crystal, space group, system, observed, method, remark, result
K2PbCuCl6, #225, -, -, revPBE, doubtful, density of states N(E) averaged over approximately E_F ± 0.2 eV 0.239 states/eV per atom
LiBr2F, #123, -, -, PET-MAD-S 1.6 (machine-learned potential), -, volume 22 A^3/atom
ZrAs2, #62, -, -, DFT-PBEsol, -, density of states N(E) averaged over approximately E_F ± 0.4 eV 0.191 states/eV per atom
In2GaN3, #156, -, -, PET-MAD-S 1.6 (machine-learned potential), -, volume 14 A^3/atom
TiHfCN, #123, -1.6% isotropic strain within the (100) plane, -, DFT-PBE, -, volume 11 A^3/atom
Ru2TaSn, #225, -, -, DFT-r2SCAN, -, density of states N(E) averaged over approximately E_F ± 0.2 eV 1.142 states/eV per atom; Fermi velocity averaged over the Fermi surface 2.055 10⁵ m/s
CuAu-ordered Ga0.5Al0.5N, -, -, -, PW91, doubtful: it includes the strain energy of another functional's geometry, relative energy vs. the Pmn21 polymorph 9.53 meV/atom
GeNiSi, F-43m, -1% biaxial strain in the (001) plane, -, PET-MAD-S 1.6 (machine-learned potential), -, ΔE vs. the undeformed cell 1.864 meV/atom; mean in-plane stress σ_∥ (positive = tensile) -2.108 GPa
RbPb2I5, I4/mcm, -, -, DFT-PBEsol, doubtful, average electron effective mass 0.36 m_0
MnPd, #12, at 6 GPa, -, DFT-PBEsol, -, cell length a 4.527 angstrom; b-axis lattice constant 2.852 angstrom; c-axis length 4.399 angstrom; crystal density 9.908 g/cm^3; mean nearest-neighbor separation 2.621 angstrom; min. Pd–1NN distance 2.621 angstrom
high tridymite (SiO2), -, sheared by +3% between the [1-100] and [11-20] axes, -, DFT-PBEsol, doubtful, hole eff. mass (directional harmonic avg.) 1.539 m_0
LaRu3Si2, #191, -0.8% isotropic strain within the (0001) plane, unstrained LaRu3Si2 (P63/m): volume 16.55 Å³/atom (diffraction), DFT-PBEsol, -, volume 16 A^3/atom
TiNbO4, #65, -, -, DFT-PBE, -, volume 11 A^3/atom
HfSn3O8, Cmmm, on the lattice of HfTi3O8, -, DFT-PBEsol, -, computed E_g (direct) 3.215 eV
AuGaSeTe, #123, -, -, MACE-MPA-0 (machine-learned potential), -, bulk modulus 66 GPa
Pd3Fe, Pm-3m, on the lattice of Ni3Fe, -, MACE-MPA-0 (machine-learned potential), -, Voigt–Reuss–Hill shear modulus 190.8 GPa; isotropic Young's modulus in the Voigt–Reuss–Hill (VRH) scheme 518.2 GPa; C11 776.2 GPa; C12 525.2 GPa; C44 252.6 GPa; polycrystalline Poisson's ratio ν (Hill average) 0.358
In3P2Sb, #119, at 1.5 GPa, -, DFT-PBEsol, -, (V − V_0)/V_0 -2.484 %
W2MoO9, #65, +0.5% isotropic strain within the (001) plane, -, MACE-MPA-0 (machine-learned potential), -, volume 16 A^3/atom
TiHfS4, Cmmm, on the lattice of SnHfS4, -, DFT-PBEsol, -, mean nearest-neighbor separation 2.485 angstrom; avg. NN distance at the Ti site (6 neighbors) 2.490 angstrom
ScSnSbSe4, -, two-dimensional structure, -, DFT-HSE06, doubtful, E_vac − E_VBM 4.9 eV
TaSbO5, #107, at 7.5 GPa, -, DFT-PBEsol, -, cell length a 5.253 angstrom; c-axis length 8.805 angstrom; crystal density 5.231 g/cm^3; mean nearest-neighbor separation 1.862 angstrom; min. O–1NN distance 1.816 angstrom; first-shell O bond distance (max.) 1.901 angstrom
AlP, R-3m, -, "AlP (cubic, F-43m): density 2.4 g/cm³ (300 K)", DFT-PBE, -, crystal density 2.239 g/cm^3; mean nearest-neighbor separation 2.321 angstrom; cell length a 3.883 angstrom; c-axis length 19.75 angstrom; avg. NN distance at the Al site (4 neighbors) 2.455 angstrom
SnPtSe4, C2/m, -, -, PBE+D3(BJ), -, volume 23 A^3/atom
Ga4PAs3, Pc, -, -, r2SCAN+rVV10, -, formation energy from the elements -0.4 eV atom⁻¹